Experimentally, Au2Al (γ) has a formation enthalpy of -104.7 kJ/mol.
Q: What does SevenNet-l3i5 (machine-learned potential) give for Au2Al in P63/mmc?
A: The energy of formation is -0.31 eV per atom.

Q: What does DFT (PBE) give for MnCoNi$_{2}$ in Pmmm (uniaxial [001] strain of -4.5%)?
A: The longest distance from Co to its first shell of neighbours is 2.506 Å and the mean transverse strain is 1.052 %.

Task: estimate the DFT (r2SCAN) result for BaCrSiO5 in C2/c.
Answer: net moment 0.25 μB per atom

Q: What does r2SCAN+D3(BJ) give for ZrPtAs$_{2}$Cl$_{2}$ in P2/m (external pressure of 3 GPa)?
A: The density of states within about 0.2 eV of the Fermi level is 0.351 states/eV per atom.

Task: estimate the DFT (PBE) result for HfNiSi in F-43m.
Answer: energy of formation -0.79 eV per atom

Task: estimate the DFT (PBEsol) result for a sheet of ZnIn2O4.
Answer: density of states within about 0.2 eV of the Fermi level 0.173 states/eV per atom

Q: What does CHGNet 0.3.0+D3(BJ) (machine-learned potential) give for Cs$_{2}$LiLuCl$_{6}$ in R$\bar{3}$m (uniaxial [11$\bar{2}$0] strain of +1.2%)?
A: The energy relative to the unstrained cell is 0.300 meV/atom and the uniaxial stress, positive in tension is 0.273 GPa.

Task: estimate the DFT (PBEsol) result for Ta$_{2}$NbN$_{3}$ in P$\bar{6}$ ((10$\bar{1}$0)-plane biaxial strain: +2%).
Answer: volume 11.5 Å³ per atom

Task: estimate the DFT (PBE) result for InGa$_{2}$BP$_{4}$ in P3m1 (remark: doubtful: the gap is so narrow that the bands may be crossed or inverted).
Answer: theoretical smallest direct gap 0.080 eV

In experiments on unstrained BaTiO3 (tetragonal, P4mm), the band gap is 3.3 eV.
Q: What does GW (G0W0 from PBE) give for orthorhombic barium titanate (+2% (010) biaxial strain, out-of-plane dimension fixed)?
A: The theoretical band gap is 3.85 eV.

Q: What does PBE+D3(BJ) give for α-calcium pentafluoroaluminate (strained +1.5% in shear between [001] and [010])?
A: The mean electron mass is 0.57 electron masses.

Task: estimate the MACE-MPA-0 (machine-learned potential) result for RuFeTe4 in P2/m (+2% uniaxial strain along [010]).
Answer: lowest optical phonon at the zone centre (negative if imaginary) 91.58 cm⁻¹

Task: estimate the r2SCAN+rVV10 result for Mn3Fe3Ge2 in R-3m.
Answer: net moment 1.83 μB per atom

Task: estimate the DFT (LDA) result for ordered Zr$_{0.5}$Ti$_{0.5}$Si$_{0.75}$Ge$_{0.25}$ in Pm ((100)-plane biaxial strain: -1.2%).
Answer: volume 15.6 Å³ per atom

Task: estimate the rSCAN result for Li$_{3}$Fe$_{3}$PtO$_{8}$ in R$\bar{3}$m (remark: not the ground state).
Answer: net moment 1.00 μB per atom

Q: What does PET-OMat-S (machine-learned potential) give for ordered AlP$_{0.8}$As$_{0.2}$ in I$\bar{4}$?
A: The bulk modulus is 80 GPa.

Q: What does RPBE give for Li$_{2}$TaSbO$_{6}$ in R3 (+2.4% (11$\bar{2}$0) biaxial strain, out-of-plane dimension fixed) (remark: doubtful)?
A: The mean electron mass is 0.64 electron masses.

Q: What does PET-OMat-S (machine-learned potential) give for CaMg$_{2}$Bi$_{2}$ in P$\bar{3}$m1 (uniaxial [1$\bar{1}$00] strain of +0.5%) (remark: without LO-TO splitting)?
A: The top optical phonon is 223 cm⁻¹.

As measured, Lu2O3 (Ia-3) has a band gap of 5.5 eV (optical edge).
Q: What does LAK give for Lu$_{2}$O$_{3}$ (lutetium oxide) in P6/mmm?
A: The theoretical band gap is 2.29 eV.

In the lab, MnSe (Fm-3m) shows a density of 5.59 g/cm³ (cubic, 288 K) and a = 5.45 Å (α, cF8).
Q: What does DFT (PBE) give for α-manganese selenide (remark: not the ground state)?
A: The density is 5.673 g/cm³, the mean distance to the nearest neighbour is 2.696 Å, the lattice constant a is 5.392 Å and the mean distance from the Se site to its 6 nearest neighbours is 2.696 Å.

Task: estimate the DFT (PBE) result for ordered K$_{0.5}$Na$_{0.5}$HSe in Pm.
Answer: mean distance from the Se site to its first shell of neighbours 1.488 Å

Q: What does DFT (PBE) give for LaPt$_{2}$B$_{2}$C (lanthanum platinum borocarbide) in I4/mmm?
A: The volume is 13.6 Å³ per atom.

Task: estimate the PBE+D3(BJ) result for In3GaSe3S in P3m1 (-1.5% biaxial strain in the (0001) plane).
Answer: strain normal to the (0001) plane 0.898 %

Q: What does MACE-MPA-0 (machine-learned potential) give for CaIn2C2 in P2/m?
A: The volume is 18.8 Å³ per atom.

Experiment gives MoP (P-6m2) a volume of 14.35 Å³/atom (diffraction).
Task: estimate the LAK result for WC-type molybdenum phosphide.
Answer: volume 14.8 Å³ per atom

Task: estimate the DFT (PBE) result for ordered HgSe$_{0.5}$Te$_{0.5}$ in P3m1.
Answer: density 7.465 g/cm³, mean distance to the nearest neighbour 2.759 Å, lattice constant a 4.568 Å, lattice constant c 7.481 Å and mean distance from the Hg site to its 4 nearest neighbours 2.801 Å

Q: What does DFT (LDA) give for MgAl2S2Se2 in R-3m?
A: The hole mass (harmonic mean over directions) is 0.906 m_e.

Task: estimate the DFT (PBE) result for La$_{3}$Fe$_{4}$Al$_{7}$ in Immm.
Answer: volume 18.6 Å³ per atom

Task: estimate the DFT (LDA) result for GeSb2S4 in R3m.
Answer: energy of formation -0.45 eV per atom

Task: estimate the DFT (LDA) result for a sheet of NbMoS4.
Answer: energy of formation -1.19 eV per atom

Task: estimate the SevenNet-l3i5 (machine-learned potential) result for HfZrO4 in Pc (+1.5% biaxial strain in the (100) plane).
Answer: energy relative to the unstrained cell 5.315 meV/atom and mean in-plane stress, positive in tension 4.622 GPa

Q: What does DFT (PBE) give for GaY$_{2}$BN$_{4}$ in Pm (remark: doubtful)?
A: The hole mass (harmonic mean over directions) is 0.692 m_e.